DFT results

Formula & Space group & Case & Functional & Remark & Result & experiment \\
\hline
Ga3Al2P2Sb3 & R3m, #160 & - & r²SCAN & - & lattice constant a 4.150 Å; lattice constant c 50.91 Å; density 4.530 g/cm³; mean distance to the nearest neighbour 2.493 Å; shortest distance from P to its first shell of neighbours 2.373 Å; longest distance from P to its first shell of neighbours 2.490 Å & - \\
MoPt8 & I4/mmm & - & PET-OMat-S (machine-learned potential) & - & lowest optical phonon at the zone centre (negative if imaginary) 85.97 cm⁻¹ & - \\
Sc3C & P63/mcm, #193 & - & SevenNet-0 (machine-learned potential) & - & bulk modulus 80 GPa & - \\
calcium magnesium silicide (CaMgSi) & P63mc, #186 & - & PBEsol & - & bulk modulus 49 GPa & - \\
ScAgSSe & R3m, #160 & - & PBEsol & - & volume 21.5 Å³/atom & - \\
KHg2InSe4 & I222, #23 & - & r²SCAN & - & hole mass (harmonic mean over directions) 1.317 m_e & - \\
CsScGeBr6 & P312, #149 & at 4 GPa & DSH & - & calculated smallest direct gap 4.376 eV & - \\
Cs2MgH4 & I4/mmm, #139 & - & WC & - & volume 19.0 Å³/atom & Cs2MgH4 (Pnma): volume 23.59 Å³/atom (diffraction) \\
4H-ZnS & P63mc & - & vdW-DF3-opt2 & - & volume 19.6 Å³/atom & volume 19.81 Å³/atom (4-layer polytype, diffraction) \\
BaSr2Cd2O5 & C2/m, #12 & - & PBEsol+D3 & - & mean electron effective mass 0.29 m_e & - \\
K3NaSiCN4 & Cm, #8 & - & PET-OMat-S (machine-learned potential) & doubtful: the cell and its end members may not have kept one structure & energy of mixing from K4SiCN4 and Na4SiCN4 in the C2/m structure 17.21 meV/atom & - \\
NbGeAs & I4mm & - & LDA & - & density of states within about 0.2 eV of the Fermi level 0.456 states/eV per atom; mean Fermi velocity 6.069 10⁵ m/s & - \\